Simulation summary

* LaTaO4 in I4_1/a, +3.6% (001) biaxial strain: DFT (r2SCAN) (remark: without LO-TO splitting) highest phonon wavenumber at q = 0 (without LO–TO splitting) 810 cm⁻¹; vs expt.: unstrained LaTaO4 (P21/c): highest zone-centre phonon = 832 cm⁻¹ (polycrystal, 97.5% dense, infrared reflectivity fit)
* CuAl3N2S2 in P-4m2: MACE-MPA-0 (machine-learned potential) compression modulus 124 GPa